First-principles data

compound & space group & system & theory & remark & result & lab value \\
\hline
ScAlP2 & P3m1 & at 4 GPa & AM05 & - & theoretical smallest valence-to-conduction band gap at the same k-point 1.715 eV & - \\
Sb$_{2}$AsPO$_{10}$ & C2, no. 5 & -1.5% uniaxial strain along [001] & DFT-PBE & - & distance from arsenic to the furthest atom in its first coordination sphere 1.718 Å; average Poisson strain 0.111 % & - \\
WVO$_{4}$ & I-4m2, no. 119 & - & optB88-vdW & - & magnetization M 0.42 Bohr magnetons per atom & - \\
ZnSnN2 & Pm & - & PET-OMat-S (machine-learned potential) & - & volume 14.0 Å³/atom & - \\
InAlN2 & P3m1 & at 10 GPa & PET-MAD-S 1.6 (machine-learned potential) & - & volume 12.2 Å³/atom & - \\
Li2TiWF12 & R-3m & - & PBE+D3(BJ) & - & formation energy -2.95 eV atom⁻¹ & - \\
caesium germanium iodide & Pm-3m, no. 221 & on the lattice of CsSnI3 & PBEsol0 & - & theoretical bandgap 2.00 eV & unstrained CsGeI3 (perovskite): band gap = 1.6 eV \\
ordered Hf$_{0.5}$Zr$_{0.5}$C & R-3m, no. 166 & - & revPBE & - & density of states N(E) averaged over approximately E$_{F}$ ± 0.2 eV 0.147 states/eV per atom & - \\
SrAuAs & P6$_{3}$/mmc, no. 194 & +3% biaxial strain in the (10-10) plane, other dimensions held & DFT (r2SCAN) & without LO-TO splitting & maximum zone-center phonon frequency (no LO-TO splitting) 137 cm^-1 & - \\
zinc silicon nitride & R3m, no. 160 & - & DFT-PBEsol & - & orientationally averaged effective hole mass (harmonic average) 0.564 m0 & - \\
CeLaFe$_{2}$Ge$_{2}$ & P4mm, no. 99 & on the lattice of CeLaFe2Si2 & MS2 & - & theoretical bandgap 0.00 eV & - \\
Ta$_{2}$Nb$_{2}$VC$_{5}$ & Imm2, no. 44 & - & DFT-PBEsol & - & density of states N(E) averaged over approximately E$_{F}$ ± 0.2 eV 0.410 states/eV per atom & - \\
dilithium sulfide & Fm-3m, no. 225 & on the lattice of Li2Se & HSE06@PBE & - & theoretical bandgap 4.36 eV & - \\
WMoSe$_{3}$Te & P3m1, no. 156 & +1% biaxial strain in the (0001) plane & PBE+D3(BJ) & - & theoretical smallest valence-to-conduction band gap at the same k-point 0.640 eV & - \\
ordered Sn$_{0.5}$Ge$_{0.4}$Si$_{0.1}$ & Cm, no. 8 & - & DFT (LDA) & without LO-TO splitting & maximum zone-center phonon frequency (no LO-TO splitting) 364 cm^-1 & - \\
W$_{2}$SnS$_{5}$Se & - & atomically thin sheet & DFT (LDA) & - & theoretical smallest valence-to-conduction band gap at the same k-point 0.417 eV & - \\
ilmenite sodium metabismuthate & R-3, no. 148 & - & SevenNet-0 (machine-learned potential) & - & total-energy difference E − E_R-3c -82.44 meV/atom & - \\
Sr$_{2}$ZrVO$_{6}$ & P4/mmm, no. 123 & +1.5% biaxial strain in the (001) plane & WC & doubtful: it includes the strain energy of another functional's geometry & total energy per atom referenced to zero strain 15.55 meV/atom & - \\
YSb2BN4 & Cm & at 6 GPa & DFT-PBEsol & - & theoretical bandgap 0.36 eV & - \\
Ni$_{2}$SiAl & P4/mmm, no. 123 & - & MACE-MPA-0 (machine-learned potential) & - & formation energy -0.51 eV atom⁻¹ & - \\
PbCdSTe & R3m, no. 160 & - & PET-OMat-S (machine-learned potential) & - & VRH shear modulus G 15.22 GPa; Young's modulus E in the Hill approximation 41.24 GPa; stiffness matrix element C11 72.90 GPa; stiffness matrix element C12 39.82 GPa; stiffness matrix element C13 35.57 GPa; stiffness matrix element C33 60.02 GPa & - \\
Hf$_{3}$Zr$_{2}$C$_{2}$N$_{3}$ & Cm, no. 8 & - & PET-OMAD-S (machine-learned potential) & - & VRH shear modulus G 158.0 GPa; Young's modulus E in the Hill approximation 387.8 GPa; Poisson's ratio from the Hill-averaged bulk and shear moduli 0.227; aggregate compressional wave velocity V$_{P}$ 6.394 km/s; isotropic aggregate V$_{S}$ 3.800 km/s; elastic Debye temperature θ$_{D}$ 548.8 K & - \\
PdAl$_{2}$ & Fm-3m, no. 225 & - & DFT-PBE & - & cell length a 5.944 Å; volumetric mass density 5.074 g/cc; avg. NN distance r$_{NN}$ 2.574 Å & - \\
zirconium oxide sulfide & P-4m2, no. 115 & at 5 GPa & DFT-PBEsol & - & cell length a 3.769 Å; volumetric mass density 4.576 g/cc; avg. NN distance r$_{NN}$ 2.200 Å; smallest first-neighbour distance of zirconium 2.041 Å; distance from zirconium to the furthest atom in its first coordination sphere 2.359 Å; (V − V$_{0}$)/V$_{0}$ -11.00 % & ZrOS (cubic, P213) at ambient pressure: density = 4.87 g/cm³ \\
wurtzite indium monoantimonide & - & - & DFT (LDA) & without LO-TO splitting & maximum zone-center phonon frequency (no LO-TO splitting) 186 cm^-1 & InSb (zinc blende, F-43m): highest zone-centre phonon = 180 cm⁻¹ (Raman spectroscopy) \\
Fe & Fm-3m & +4.5% biaxial strain in the (110) plane, other dimensions held & DFT-PBEsol & doubtful & density of states N(E) averaged over approximately E$_{F}$ ± 0.2 eV 1.699 states/eV per atom; total energy per atom referenced to zero strain 67.40 meV/atom; avg. in-plane stress (+ = tension) 17.92 GPa & - \\
K$_{2}$MgGeO$_{4}$ & F-43m, no. 216 & on the lattice of K2MgSnO4 & DFT-PBE & - & avg. NN distance r$_{NN}$ 2.308 Å; average of the 4 shortest interatomic distances from the Ge site 1.810 Å & - \\
Lu$_{2}$Ni$_{12}$As$_{7}$ & P-6, no. 174 & - & DFT-PBE & - & cell length a 9.328 Å; unit-cell edge length c 3.798 Å & - \\
indium mononitride & - & -0.8% biaxial strain in the (0001) plane & DFT (LDA) & - & volume 14.8 Å³/atom & unstrained InN (P63mc): volume = 15.39 Å³/atom (diffraction) \\
TiMo3Co8 & P-4m2 & - & MACE-MPA-0 (machine-learned potential) & - & volume 12.2 Å³/atom & - \\
cubic perovskite sodium magnesium trifluoride & - & - & DFT (r2SCAN) & - & isotropic aggregate V$_{S}$ 4.049 km/s; elastic Debye temperature θ$_{D}$ 588.5 K & - \\
Hf$_{2}$P$_{3}$I$_{3}$ & Pm, no. 6 & - & DFT (LDA) & doubtful: it includes the strain energy of another functional's geometry & formation energy -0.65 eV atom⁻¹ & - \\